{"compound": "ZrTi5N6 (zirconium titanium nitride)", "space_group": "C2/m, #12", "method": "PBE", "bulk modulus [GPa]": 268}
{"compound": "TiCr2Ge6", "space_group": "C222", "system": "-4.5% biaxial strain in the (001) plane", "method": "r²SCAN", "magnetic moment [μB per atom]": 0.36}
{"compound": "Hg2PbSeTe2", "space_group": "Imm2, #44", "method": "PBEsol", "remark": "doubtful", "hole mass (harmonic mean over directions) [m_e]": 0.308}
{"compound": "In4TeSeS2", "space_group": "P3m1, #156", "method": "PBE+D3(BJ)", "formation energy [eV per atom]": -0.46}
{"compound": "GaScTe2H2", "space_group": "Pmm2, #25", "method": "SevenNet-l3i5 (machine-learned potential)", "remark": "doubtful: it relaxed to a cell whose proportions differ from the given one's by over 8%", "formation energy [eV per atom]": -0.35}
{"compound": "AgCrZrTe4 (silver chromium zirconium telluride)", "space_group": "P2/m, #10", "method": "PBE", "mean distance from the Te site to its first shell of neighbours [Å]": 2.891}
{"compound": "cubic barium metatitanate", "system": "optimized at 4 GPa from an initial I4/mcm cell", "method": "PBEsol+U", "remark": "doubtful: it includes the strain energy of another functional's geometry", "enthalpy relative to the Pm-3m structure [meV/atom]": -0.17}
{"compound": "TiTa8AlC6 (titanium tantalum aluminum carbide)", "space_group": "P-6m2, #187", "system": "uniaxially strained by -3% along [11-20], zero transverse strain", "method": "PBE", "remark": "doubtful: the cells may differ in a second way, such as a distortion that only some of them made, so their differences needn't come from the stated change", "magnetic moment [μB per atom]": 0.04}
{"compound": "In4PAs3", "space_group": "I-42m, #121", "method": "GFN1-xTB (tight binding)", "volume [Å³ per atom]": 27.7}
{"compound": "Li8SnO6", "space_group": "P63cm", "method": "rigid-ion Morse (force field)", "volume [Å³ per atom]": 10.1, "expt.": "Li8SnO6 (R-3): volume = 8.77 Å³/atom (diffraction)"}
{"compound": "ZnSnO3", "space_group": "R32", "system": "+2.4% biaxial strain in the (0001) plane, other dimensions held", "method": "PBE", "mean distance to the nearest neighbour [Å]": 2.087, "shortest distance from Zn to its first shell of neighbours [Å]": 2.090, "longest distance from Zn to its first shell of neighbours [Å]": 2.090}
{"compound": "Pb2FeNbO6 (lead iron niobium oxide)", "space_group": "P4/mmm, #123", "system": "biaxial ε∥ = -0.5%, (100) plane", "method": "SevenNet-0 (machine-learned potential)", "volume [Å³ per atom]": 13.3}
{"compound": "MgSnO2", "space_group": "P4mm", "method": "PBE+D3(BJ)", "electron effective mass [electron masses]": 0.50}
{"compound": "YSc2AlN4 (yttrium scandium aluminum nitride)", "space_group": "Cm, #8", "method": "PBEsol", "volume [Å³ per atom]": 11.4}
{"compound": "SnZnPSb", "space_group": "I2_12_12_1, #24", "method": "PBEsol", "remark": "doubtful", "shear modulus (Hill average) [GPa]": 29.06, "Young's modulus (Hill average) [GPa]": 74.62, "Poisson's ratio (Hill average)": 0.284, "longitudinal speed of sound in a polycrystal [km/s]": 4.261, "transverse speed of sound in a polycrystal [km/s]": 2.341, "elastic Debye temperature [K]": 261.0}
{"compound": "RuNbO4 (ruthenium niobium oxide)", "space_group": "Cmmm, #65", "system": "biaxial ε∥ = -1%, (001) plane", "method": "PBE", "density of states within about 0.2 eV of the Fermi level [states/eV per atom]": 0.630, "energy relative to the unstrained cell [meV/atom]": 1.642, "mean in-plane stress, positive in tension [GPa]": -3.132}
{"compound": "Zn3S2Te", "space_group": "I-4m2, #119", "method": "WC", "theoretical band gap [eV]": 1.17}
{"compound": "Ta2WMoS8", "space_group": "Pmm2", "system": "-3% biaxial strain in the (010) plane", "method": "r²SCAN+D3(BJ)", "lattice constant a [Å]": 3.155, "lattice constant b [Å]": 12.30, "lattice constant c [Å]": 5.477, "density [g/cm³]": 7.016, "mean distance to the nearest neighbour [Å]": 2.403, "shortest distance from S to its first shell of neighbours [Å]": 2.397}
{"compound": "Mg2HfZrO6", "space_group": "P4/mmm", "method": "PBE", "electron effective mass [electron masses]": 0.24}
{"compound": "intermetallic LuCu6Al6", "space_group": "Immm, #71", "method": "PBEsol+SOC", "density of states within about 0.4 eV of the Fermi level [states/eV per atom]": 0.280}
{"compound": "Mg4Zn3O7", "space_group": "R3m", "method": "vdW-DF2", "remark": "doubtful: it includes the strain energy of another functional's geometry", "formation energy [eV per atom]": -2.47}
{"compound": "NbTaCN", "space_group": "Cm, #8", "system": "+2.4% uniaxial strain parallel to [100]", "method": "PBE", "density of states within about 0.2 eV of the Fermi level [states/eV per atom]": 0.535, "mean Fermi velocity [10⁵ m/s]": 3.285, "energy relative to the unstrained cell [meV/atom]": 8.115, "uniaxial stress, positive in tension [GPa]": 9.591}
{"compound": "Pt2TlS3", "space_group": "P-3m1", "system": "+1.5% biaxial strain in the (0001) plane", "method": "PBE", "volume [Å³ per atom]": 23.5}
{"compound": "LuYTa2O8 (lutetium yttrium tantalum oxide)", "space_group": "C2, #5", "method": "PBE", "bulk modulus [GPa]": 150}